Computed values

Task: estimate the rigid-ion Morse (force field) result for BaSrZr2O6 (Imm2) (-2% biaxial strain in the (010) plane).
Answer: strain-induced change in total energy 16.43 meV atom⁻¹ and mean biaxial stress (tension positive) -9.507 GPa

Q: What does GGA-PBE give for Ho2Co12P7 (P-6, no. 174)?
A: The a is 8.994 Å and the c is 3.576 Å.

In the lab, GeO2 (P42/mnm) at ambient pressure shows a volume of 9.26 Å³/atom (diffraction).
Q: What does GGA-PBEsol give for β-quartz GeO2 (P6222, no. 180) (12 GPa)?
A: The V/N is 14.2 Å³/atom.

Q: What does GGA-PBE give for Au3Ag2Sn (C2/m, no. 12) (-1.5% biaxial strain parallel to (001), zero out-of-plane strain)?
A: The average DOS within approximately ±0.2 eV of the Fermi level is 0.222 states/eV per atom.

Q: What does optB88-vdW give for NiCu2Al (P2/m, no. 10) (+3.6% (010) biaxial strain)?
A: The V/N is 12.6 Å³/atom.

Task: estimate the rev-vdW-DF2 result for Cs2Pb2ClBr5 (Fmm2, no. 42) (-2.4% (010) biaxial strain).
Answer: electron band mass 0.24 m_0

Task: estimate the mBJ result for WV2MoO10 (P-4, no. 81) (under uniaxial strain of -1% in the [100] direction).
Answer: total magnetic moment per atom 0.14 Bohr magnetons per atom

Task: estimate the GGA-PBEsol result for Ti4MoCN4 (Imm2, no. 44).
Answer: average DOS within approximately ±0.2 eV of the Fermi level 0.457 states/eV per atom

Task: estimate the GGA-PBE result for Hf5CN4 (R-3m) (+1.5% biaxial strain in the (0001) plane).
Answer: a 3.273 Å, c 39.04 Å, mass density 13.21 g/cm³, mean nearest-neighbor separation 2.282 Å, shortest Hf–X distance (X in the first shell) 2.274 Å and distance from hafnium to the furthest atom in its first coordination sphere 2.337 Å

Task: estimate the r2SCAN+rVV10 result for ordered AlAs0.5Sb0.5 (R3m, no. 160).
Answer: V/N 25.9 Å³/atom

Task: estimate the HSE06@PBE result for ordered W0.5Mo0.5Te2 (Pmma, no. 51).
Answer: theoretical lowest direct band-gap energy E_dir 1.256 eV

Q: What does GGA-PBEsol give for Fe3Pt2 (P4/mmm, no. 123) (ferromagnetically ordered)?
A: The V/N is 13.0 Å³/atom.

Q: What does PBE+D3(BJ) give for CuAlCl2Br2 (Cm, no. 8) (under uniaxial strain of +2% in the [010] direction)?
A: The a is 12.02 Å, the unit cell dimension b is 3.648 Å, the c is 6.516 Å, the mass density is 3.789 g/cm³, the mean nearest-neighbor separation is 2.385 Å and the shortest Cl–X distance (X in the first shell) is 2.250 Å.

Task: estimate the WC result for Rb2TeBrF6 (Fm-3m, no. 225).
Answer: theoretical VBM–CBM gap 0.00 eV

Experiment gives RbF (Fm-3m) a volume of 22.43 Å³/atom (diffraction).
Q: What does PET-MAD-S 1.6 (machine-learned potential) give for RbF (Fm-3m)?
A: The V/N is 22.2 Å³/atom.

Q: What does GGA-PBEsol give for SnSi5C6 (C2, no. 5)?
A: The electron band mass is 0.29 m_0.

Q: What does PET-OMAD-S (machine-learned potential) give for Rb2PdC2 (P-3m1)?
A: The C44 is 4.85 GPa and the VRH Poisson's ratio is 0.317.

Task: estimate the PET-MAD-S 1.6 (machine-learned potential) result for ordered Hf0.5Zr0.5N (P-6m2, no. 187) (-1.2% (0001) biaxial strain) (remark: without LO-TO splitting).
Answer: highest phonon wavenumber at q = 0 (without LO–TO splitting) 659 cm^-1

Q: What does SevenNet-0+D3(BJ) (machine-learned potential) give for LiNaTa2O6 (R3, no. 146)?
A: The C44 is 70.31 GPa, the VRH Poisson's ratio is 0.248, the longitudinal sound velocity vl (polycrystalline) is 5.436 km/s, the transverse acoustic velocity vT in polycrystalline form is 3.146 km/s and the elastic-constant Debye temperature TD is 462.3 K.

Task: estimate the PET-OMat-S (machine-learned potential) result for SrAl2HfO6 (Imm2) (+1% biaxial strain in the (100) plane).
Answer: strain-induced change in total energy 2.554 meV atom⁻¹ and mean biaxial stress (tension positive) 3.719 GPa

Task: estimate the BLYP result for YGaAl2N4 (Pm, no. 6) (constrained to the InGaAl2N4 lattice) (remark: doubtful).
Answer: mh* (harmonic average over directions) 2.658 m_0

Q: What does PET-OMat-S (machine-learned potential) give for AuCu3Ge4 (P2/m, no. 10) (under uniaxial strain of +3% in the [100] direction)?
A: The V/N is 17.2 Å³/atom.

Task: estimate the GFN1-xTB (tight binding) result for GaAl2As3 (P3m1, no. 156) (+2.4% biaxial strain parallel to (0001), zero out-of-plane strain) (remark: without LO-TO splitting).
Answer: highest phonon wavenumber at q = 0 (without LO–TO splitting) 331 cm^-1

Q: What does r2SCAN+rVV10 give for ZrTaTe4 (P-3m1, no. 164) (under uniaxial strain of +0.75% in the [11-20] direction)?
A: The average DOS within approximately ±0.2 eV of the Fermi level is 0.522 states/eV per atom.